DFT results

Q: What does AM05 give for orthorhombic Zr<sub>2</sub>SrBaO<sub>6</sub> in Imm2 (+2% axial strain in the [100] direction)?
A: The calculated band gap is 3.38 eV.

Q: What does HSE06 give for pyrochlore-type lanthanum zirconium oxide ((001) biaxial strain, ε = +2%)?
A: The calculated band gap is 5.51 eV.

Q: What does DD-RSH-CAM give for rhombohedral LaFBr<sub>2</sub> in R3m?
A: The calculated band gap is 6.30 eV.

Task: estimate the HSE06+D3 result for orthorhombic CBrN in Pmmn ((010) biaxial strain, ε = +0.8%).
Answer: calculated band gap 6.49 eV

Q: What does HSE06 give for rhombohedral SbBSe in R-3m ((0001) biaxial strain, ε = +4.5%)?
A: The calculated band gap is 0.00 eV.

Q: What does rev-vdW-DF2 give for trigonal PtSnVSe<sub>6</sub> in P3m1?
A: The calculated band gap is 0.00 eV.

Task: estimate the CAM-B3LYP result for rhombohedral Sc<sub>2</sub>S<sub>2</sub>Se in R-3m.
Answer: calculated band gap 5.49 eV

Task: estimate the r²SCAN+SOC result for tetragonal HgPbS<sub>2</sub> in P4/mmm.
Answer: calculated band gap 0.00 eV

Task: estimate the HISS result for tetragonal Mo<sub>2</sub>TaB<sub>2</sub> in P4/mbm ((001) biaxial strain, ε = +0.8%).
Answer: calculated band gap 0.00 eV

Q: What does HSE06+D3(BJ) give for GaBiSe2Te in P3m1 (-0.8% biaxial strain in the (0001) plane)?
A: The calculated band gap is 0.00 eV.

Task: estimate the QSGW result for MgAl2GeO6 in P-3m1.
Answer: calculated band gap 4.02 eV

Task: estimate the r2SCAN result for monoclinic Ta<sub>2</sub>Mg<sub>2</sub>O<sub>7</sub> in C2/m.
Answer: calculated band gap 4.37 eV

Q: What does r2SCAN give for hexagonal Co<sub>4</sub>LaB in P6/mmm (spin-restricted)?
A: The calculated band gap is 0.00 eV.

Q: What does GW (G0W0 from r²SCAN) give for tetragonal SnNa<sub>2</sub>BrI<sub>3</sub> in I4mm (1.5 GPa)?
A: The calculated band gap is 1.40 eV.

Q: What does MGGAC give for cubic potassium hexabromotellurate(IV) in Fm-3m?
A: The calculated band gap is 2.52 eV.
As measured, K2TeBr6 (P21/c) has an optical gap of 2.17 eV (optical).

Q: What does r2SCAN give for tetragonal CoPd<sub>6</sub>Si<sub>7</sub> in P4/mmm?
A: The calculated band gap is 0.00 eV.

Task: estimate the HSE06+D3(BJ) result for triclinic C<sub>6</sub>H<sub>16</sub>O<sub>14</sub> in P-1.
Answer: calculated band gap 6.73 eV

Q: What does PBEsol give for tetragonal Au<sub>4</sub>Rh<sub>4</sub>Zr in I4/mmm?
A: The calculated band gap is 0.00 eV.

Task: estimate the HSE06 result for cubic CaNaAs in F-43m.
Answer: calculated band gap 2.31 eV

Task: estimate the HSE06 result for monoclinic Pt<sub>2</sub>VS<sub>3</sub>Se<sub>3</sub> in Cm (constrained to the SnPt<sub>2</sub>S<sub>3</sub>Se<sub>3</sub> lattice).
Answer: calculated band gap 0.00 eV

Task: estimate the HSE06 result for stannite Cu2HgGeS4 in I-42m (-1% uniaxial strain along [100]).
Answer: calculated band gap 1.20 eV
When unstrained Cu2HgGeS4 (high-temperature orthorhombic, Pmn21) is measured, the band gap is 1.6 eV.

Task: estimate the DD-RSH-CAM result for trigonal VBaSbO<sub>6</sub> in P312.
Answer: calculated band gap 4.43 eV

Task: estimate the HSE06 result for tetragonal Bi<sub>3</sub>Cd<sub>4</sub>Cs in P4/mmm (+2.4% axial strain in the [110] direction).
Answer: calculated band gap 0.00 eV

Q: What does LDA give for monoclinic Zn<sub>4</sub>CdSe<sub>3</sub>Te<sub>2</sub> in Cm?
A: The calculated band gap is 0.50 eV.

Task: estimate the HSE06 result for rhombohedral ZnHg<sub>2</sub>Mg<sub>2</sub>Te<sub>5</sub> in R3m (R3m ordered phase, 0% dissimilar pairs).
Answer: calculated band gap 0.93 eV

Q: What does r2SCAN give for In<sub>2</sub>Ni<sub>3</sub>Se<sub>2</sub> shandite ((0001) biaxial strain, ε = -1%)?
A: The calculated band gap is 0.00 eV.

Task: estimate the PBEsol result for SnGeC10 in P3m1.
Answer: calculated band gap 0.00 eV

Task: estimate the HSE06+D3 result for monoclinic C<sub>6</sub>H<sub>3</sub>Cl<sub>3</sub> in C2/c (-2.4% biaxial strain in (001), no Poisson relaxation).
Answer: calculated band gap 4.77 eV

Task: estimate the LDA result for Ca2Pt2Al in Immm.
Answer: calculated band gap 0.00 eV

Q: What does HSE06 give for trigonal SnMo<sub>2</sub>S<sub>3</sub>Se<sub>3</sub> in P3m1?
A: The calculated band gap is 0.00 eV.

Task: estimate the HSE06 result for orthorhombic ferrous disulfide in Pnnm (constrained to the FeSe<sub>2</sub> lattice).
Answer: calculated band gap 2.35 eV

Task: estimate the HSE12s result for orthorhombic CuIn<sub>2</sub>Sb in Amm2.
Answer: calculated band gap 0.00 eV